First-principles data

Ba2SiTe4 [P21/m] was studied in HSE06, where its mean atomic volume equals 38.0 Å³ per atom.

NiSO4 [No. 63] (temperature: 300) was studied in HSE06 (remark: without scattering by spins), where its lattice thermal conductivity along the most conductive direction at 300 K from the Boltzmann transport equation with HSE06 equals 9.42 W/(m·K), its mean phonon thermal conductivity κ_ph at 300 K for isotopically pure material (Boltzmann transport, HSE06) equals 8.03 W/(m·K), its lattice thermal conductivity along the a axis at 300 K from the Boltzmann transport equation with HSE06 equals 9.42 W/(m·K), its lattice thermal conductivity κ_b at 300 K from HSE06 BTE calculations equals 7.66 W/(m·K) and its lattice thermal conductivity along the c axis at 300 K (BTE, HSE06) equals 6.58 W/(m·K).

the Tm5Rh4Ge10(001) surface [No. 127] was studied in r2SCAN, where its surface energy equals 1.50 J/m^2.

Within r2SCAN+D4, TiSeCl [No. 62] is found to have a formation energy per atom of -1.61 eV/atom.

Within r2SCAN, Pd3Pt2 [No. 139] (remark: the magnetic order is undecided) is found to have a net magnetic moment μ of 0.35 μB per atom.

Within Boltzmann equation in r2SCAN+U, LaCrSbO6 [No. 9] is found to have a wave-like tunneling fraction of the lattice thermal conductivity at 300 K from the Boltzmann transport equation with r2SCAN+U of 7.83 % and an average frequency-normalised phonon broadening at 300 K at the r2SCAN+U level of 1.8 %.

Bi3AlS6 [P21/m] (temperature: 300) was studied in Boltzmann equation in r2SCAN+rVV10, where its Tr(κ_L)/3 at 300 K from DFT (r2SCAN) and the Boltzmann transport equation equals 1.33 W/(m·K), its lattice contribution to the thermal conductivity along the least conducting axis at 300 K, calculated by solving the BTE with the r²SCAN functional equals 0.88 W/(m·K), its lattice thermal conductivity anisotropy ratio κ_max/κ_min at 300 K (BTE, r2SCAN) equals 2.39, its average phonon broadening relative to mode frequency at 300 K from the BTE with the r2SCAN functional equals 4.43 % and its off-diagonal share of the lattice thermal conductivity at 300 K from r2SCAN Boltzmann transport equals 19.12 %.

MgPt3Ga3 [No. 230] was studied in r2SCAN, where its shear modulus of elasticity equals 60 GPa and its tensile modulus equals 159 GPa.

Within r2SCAN, Ag2SnTe2Se [No. 36] is found to have a mass density of 5.85 g/cm3, an energy relative to competing phases of 23 meV/atom and a cohesive energy of 2.87 eV/atom.

Within r2SCAN, Ti3SnO8 [P2] is found to have an electronic contribution to the dielectric constant from r2SCAN of 5.88.

Within the Bethe-Salpeter equation for an X-ray absorption spectrum (on r2SCAN's bands), CaBi4S7 [No. 8] (remark: at one of S's 7 sites) is found to have a σ_abs at the first S K-edge XAS peak (BSE) of 0.33 Mb.

Within r2SCAN, Ti2Mn [No. 227] is found to have a mass density of 5.34 g/cm3, an energy relative to competing phases of 21 meV/atom, a cohesive energy of 4.26 eV/atom and a density of states at the Fermi level of 0.71 per eV per atom.

CaNiGe2O6 [C2/c] was studied in r2SCAN+U, where its calculated energy band gap equals 3.31 eV.

Within r2SCAN+rVV10, half-Heusler TiPdSn [No. 216] is found to have a B_0 of 136 GPa.

Ba5In4Te4S7 [No. 44] was studied in AMSET without the carriers' screening of phonons (r2SCAN's bands fitted to HSE06's, with spin-orbit coupling), where its μ_h (AMSET, 900 K) equals 2 cm2/V·s, its (S²σ)_max for hole doping (AMSET, T = 900 K) equals 1.1 μW/(cm K²), its AMSET-predicted Seebeck coefficient α at n_h = 10¹⁹ cm⁻³ and T = 900 K equals 388 μV/K, its peak p-type ZT at 900 K with an assumed lattice thermal conductivity equals 0.10, its μ_h (AMSET, 900 K, second-best axis) equals 2 cm2/V·s and its polar optical phonon scattering rate of holes in the pure crystal at 900 K equals 718.5 per ps.

Within r2SCAN, the CaIr2GaSi(001) surface [No. 107] is found to have a surface energy of 1.15 J/m^2.

Sc2BC2 [No. 139] was studied in r2SCAN+rVV10, where its mean atomic volume equals 11.8 Å³ per atom.

Within r2SCAN, CaCr4C4 [No. 87] is found to have a maximum local magnetic moment of 0.73 μ_B, a saturation magnetic polarisation J_s of 0.36 T, an unsigned degree of spin polarisation at E_F of 13 % and a FM stabilisation energy against the most favourable competing order of 8 meV per magnetic atom.

PbSb2Te4 [R-3m] was studied in vdW-DF3-opt2, where its net magnetic moment μ equals 0.00 μB per atom.

Within r2SCAN, Ba3MnNb2O9 [No. 164] is found to have a maximum local magnetic moment of 4.17 μ_B, a saturation magnetic polarisation J_s of 0.00 T and a FM stabilisation energy against the most favourable competing order of -7 meV per magnetic atom. In experiments on Ba3MnNb2O9 (P-3m1), the ordered moment is 4.91 μB (for Mn, 1.5 K, neutron powder diffraction) and the saturation moment per atom is 0.3267 μB (polycrystal, in a saturating field, 1.5 K, dc magnetization up to 35 T).

Within r2SCAN with the gap of HSE06, with independent particles, NaLaSiO4 [Pnma] is found to have a largest principal refractive index in the long-wavelength limit of 1.77 and a single-oscillator energy E_0 of 11.4 eV.

Within phonons alone in r2SCAN, at 300 K, LaNi4P3 [No. 123] is found to have an electron MFP at 300 K from r²SCAN of 2.6 nm.

Within r2SCAN, the ZnAlSbTe(11-20) surface [No. 160] is found to have a valence band maximum below the vacuum level of 5.23 eV.

Within r2SCAN, the Ga2SiS(102) surface [No. 122] is found to have a surface energy of 0.82 J/m^2.